Simulation summary

## Zr2S3Se [Pm]
rev-vdW-DF2 results
lowest Γ-point phonon frequency excluding acoustic modes (imaginary reported as negative): 68.96 cm⁻¹

## Ga6Al2Se5S3 [P3m1], at 4 GPa
r²SCAN+D3(BJ) results
V/N: 21.3 A^3/atom

## MgCdSc3Ag [I4/mmm], +2% biaxial strain in the (110) plane
DFT (PBEsol) results
V/N: 21.2 A^3/atom

## Li2HCl [R-3m], +1% biaxial strain in the (0001) plane
vdW-DF-cx results
calculated band gap: 4.08 eV

## Ga4PAsSb2 [I-42m]
DFT (PBEsol) results
calculated smallest direct gap: 0.225 eV

## KTlCdZrS4 [I222]
r2SCAN meta-GGA results
electron effective mass: 0.85 m_0

## calcium pyroniobate [C2/m]
SCAN results
remark: doubtful: it includes the strain energy of another functional's geometry
formation enthalpy: -3.25 eV atom⁻¹
lab value: Ca2Nb2O7 (P21): formation enthalpy = -3346 kJ/mol (298.15 K)

## C3H6N8 [P-1], at 4 GPa
r²SCAN+D3(BJ)-ATM results
electron effective mass: 4.51 m_0

## Ir2Pd2SbAs [P4mm]
HSE06 hybrid DFT results
calculated band gap: 0.00 eV

## Co3Cu3Sn2 [Pmmm]
DFT (PBEsol) results
lowest Γ-point phonon frequency excluding acoustic modes (imaginary reported as negative): 77.19 cm⁻¹

## HfNbS4 [P-3m1], +2.4% uniaxial strain along [1-100]
LDA (VWN) results
electronic DOS in a window of about ±0.4 eV centered on the Fermi energy: 0.373 states/eV per atom

## MoNi5 [Cmmm]
EAM (force field) results
remark: without LO-TO splitting
highest optical phonon frequency at Γ: 310 cm⁻¹

## Hf6TlGaN [F-43m]
HSE06 hybrid DFT results
electronic DOS in a window of about ±0.2 eV centered on the Fermi energy: 0.579 states/eV per atom

## Hf2NiCu3AlGa [P3m1], +1.5% biaxial strain in the (0001) plane
PET-OMat-S (machine-learned potential) results
V/N: 15.3 A^3/atom

## Sc4RhNi2Zn [R-3m]
HSE06 hybrid DFT results
formation enthalpy: -0.65 eV atom⁻¹

## CoRh [Pnma], on the lattice of CoNi
HSE06 hybrid DFT results
remark: doubtful: it relaxed to a cell whose proportions differ from the given one's by over 8%
electronic DOS in a window of about ±0.2 eV centered on the Fermi energy: 0.536 states/eV per atom
spin polarization P close to the Fermi level: -57.27 %
highest spin magnetic moment among all atomic sites: 2.253 μ_B

## Cd2Bi2O7 [C2/m]
DFT (PBEsol) results
electronic DOS in a window of about ±0.4 eV centered on the Fermi energy: 0.293 states/eV per atom

## Hf2CoGe [P2_1/m]
DFT (PBEsol) results
lowest Γ-point phonon frequency excluding acoustic modes (imaginary reported as negative): 84.43 cm⁻¹

## HfZr5N6 [P-62m]
DFT (PBEsol) results
bulk modulus B0: 224 GPa

## Co3Cu2Pd2Ni [P-4m2]
MACE-MPA-0 (machine-learned potential) results
bulk modulus B0: 156 GPa

## Ta4ZrFe5 [P4/mmm], at 6 GPa
r²SCAN+rVV10 results
magnetization M: 0.41 μB/atom

## BaLa5O8 [I-4]
r2SCAN meta-GGA results
V/N: 15.9 A^3/atom

## Cs2MnF5 [P4/mmm], +1.5% biaxial strain in the (001) plane
DFT (PBEsol) results
remark: not the ground state
magnetization M: 0.50 μB/atom

## LaFe2Ge [P6_3/mmc]
DFT-LDA results
magnetization M: 0.64 μB/atom